DFT results

We ran TM on tetragonal WPd3 [I4/mmm] and found that its volume is 14.7 Å³ per atom.
We ran PET-OMat-S (machine-learned potential) on orthorhombic Mg3ZnO4 [Pmm2] ((001) in-plane biaxial strain of +1.5%) and found that its volume is 11.6 Å³ per atom.
When Rb2Sn2PSb [P3m1] is calculated with DFT (PBEsol), the volume is 34.2 Å³ per atom.
When tetragonal In2Ga2SbAs3 [P4mm] is calculated with DFT (PBEsol), the volume is 22.0 Å³ per atom.
When rhombohedral Rb2InBiI6 [R3] (at a pressure of 1 GPa) is calculated with DFT (PBEsol), the volume is 43.1 Å³ per atom.
When rhombohedral Rb4KH5 [R-3m] ((0001) in-plane biaxial strain of -1%) is calculated with PET-OMat-S (machine-learned potential), the volume is 26.3 Å³ per atom.
When Au2HgGeTe4 [I-42m] is calculated with MACE-MPA-0 (machine-learned potential), the volume is 33.1 Å³ per atom.
When cubic Mg6GeO8 [Fm-3m] is calculated with r2SCAN meta-GGA, the volume is 9.8 Å³ per atom.
We ran SevenNet-0 (machine-learned potential) on rhombohedral SrLaAsS [R3m] and found that its volume is 29.2 Å³ per atom.
We ran PET-OMat-S (machine-learned potential) on rhombohedral AuCrS2 [R-3m] ((10-10) in-plane biaxial strain of -2%) and found that its volume is 19.0 Å³ per atom. In experiments on unstrained AuCrS2 (R3m), the volume is 18.78 Å³/atom (diffraction).
When ZnAl4P4S [R3m] is calculated with DFT (PBEsol), the volume is 20.2 Å³ per atom.
We ran r2SCAN meta-GGA on tetragonal RuPtGa2 [P4/mmm] and found that its volume is 14.0 Å³ per atom.
When tetragonal MoNi [P4/mmm] is calculated with MS-B86bl, the volume is 12.9 Å³ per atom.
When tetragonal RbZnAs [P4/nmm] is calculated with DFT (PBEsol), the volume is 25.4 Å³ per atom.
When hexagonal MgLuZn [P-62m] is calculated with vdW-DF-cx, the volume is 20.7 Å³ per atom.
When rhombohedral In3Al2AsSb4 [R3m] is calculated with optPBE-vdW, the volume is 32.9 Å³ per atom.
When cubic TiVMoCu [F-43m] is calculated with optB88-vdW, the volume is 14.3 Å³ per atom.
When monoclinic Mg2Sn2PAs3 [C2] is calculated with HSE06 hybrid DFT, the volume is 26.9 Å³ per atom.
When rhombohedral InGa2BSb4 [R3m] is calculated with HISS, the volume is 27.0 Å³ per atom.
We ran GFN1-xTB (tight binding) on orthorhombic Ge3C [Imm2] and found that its volume is 18.2 Å³ per atom.
We ran SOGGA on MoRu2Ni [P4/mmm] and found that its volume is 12.9 Å³ per atom.
When rhombohedral cadmium metastannate [R3c] is calculated with DFT (PBEsol), the volume is 12.4 Å³ per atom.
When ZnAl2TiO6 [R3] is calculated with r2SCAN meta-GGA, the volume is 9.3 Å³ per atom.
When Pb6HgSe7 [I4/mmm] is calculated with mBEEF, the volume is 29.0 Å³ per atom.
When WGeSi [Cmmm] is calculated with DFT (PBEsol), the volume is 14.1 Å³ per atom.
When In2AlGaB2P6 [P1] is calculated with DFT (PBEsol), the volume is 18.3 Å³ per atom.
When cubic Cs2SrCaH6 [Fm-3m] is calculated with DFT (PBEsol), the volume is 20.3 Å³ per atom.
We ran DFT-LDA on tetragonal Li2TlAsS4 [I-42m] and found that its volume is 20.6 Å³ per atom.
When cubic Cd2Ge [Fm-3m] is calculated with r²SCAN+D3(BJ), the volume is 22.8 Å³ per atom.
When rhombohedral GST-124 [R3m] ((0001) in-plane biaxial strain of -2%) is calculated with rVV10, the volume is 32.5 Å³ per atom.
We ran r²SCAN+D3(BJ) on hexagonal KHBr2 [P63/mmc] and found that its volume is 35.3 Å³ per atom.
When LiNbO3-type ZnGeO3 [R3c] (+2% uniaxial strain along [11-20]) is calculated with r2SCAN meta-GGA, the volume is 9.6 Å³ per atom.